Q: What does r²SCAN give for the (001) facet of TiSe2 (No. 227) (film 5.0 angstroms in thickness)?
A: The calculated energy gap is 0.70 eV.
As measured, bulk TiSe2 (1T, normal state (1x1x1), P-3m1) has a band gap of 0.08 eV (300 K, ARPES).

Task: estimate the GGA-PBEsol result for the (001) facet of Al2MoO6 (No. 136) (film 17.1 angstroms in thickness).
Answer: calculated energy gap 1.08 eV

Task: estimate the GW (G₀W₀@PBEsol) result for AgAl2In3Se8 (No. 81).
Answer: calculated energy gap 1.28 eV

Task: estimate the r²SCAN result for LaYInGa (No. 216).
Answer: calculated energy gap 0.00 eV

Q: What does OFR2 give for In3Al2PAs4 (Imm2)?
A: The calculated energy gap is 0.76 eV.

Task: estimate the HSE06+D3 result for a 2D sheet of ZrPt2S6 (No. 12) (2-layer) (remark: doubtful: the cells may differ in a second way, such as a distortion that only some of them made, so their differences needn't come from the stated change).
Answer: calculated energy gap 2.05 eV

Task: estimate the GGA-PBEsol result for the (001) facet of V4W5 (No. 12) (film 19.5 angstroms in thickness).
Answer: calculated energy gap 0.00 eV

Task: estimate the HSE result for the (11-20) facet of BaZrPd2Sb2 (No. 164) (film 9.1 angstroms in thickness).
Answer: calculated energy gap 0.23 eV

Task: estimate the HSE06+D3(BJ) result for a 2D sheet of PoBiBr (No. 156) (1L nanosheet).
Answer: calculated energy gap 1.99 eV

Q: What does HSE give for the (010) facet of SrCuBiSe3 (No. 11) (film 6.1 angstroms in thickness)?
A: The calculated energy gap is 1.41 eV.

Q: What does HSE give for the (001) surface of CaNiGa2 (Cmcm) (13.8 Å film)?
A: The calculated energy gap is 0.00 eV.

Task: estimate the LDA result for the (100) facet of MgCdZn3Te5 (No. 44) (film 8.8 angstroms in thickness).
Answer: calculated energy gap 1.89 eV

Task: estimate the HSE result for the (10-10) facet of YZrP2 (No. 166) (film 11.0 angstroms in thickness).
Answer: calculated energy gap 0.00 eV

Task: estimate the HSE result for the (100) facet of SrMgZnGe2 (No. 119) (film 8.8 angstroms in thickness).
Answer: calculated energy gap 0.00 eV

Q: What does HSE give for In2PAs (Cm)?
A: The calculated energy gap is 0.82 eV.

Task: estimate the vdW-DF result for the (101) facet of MoSi2-type Au2Al (film 12.4 angstroms in thickness).
Answer: calculated energy gap 0.00 eV
Experimentally, bulk Au2Al (phase not stated) has a band gap of 0 eV (metallic, no gap).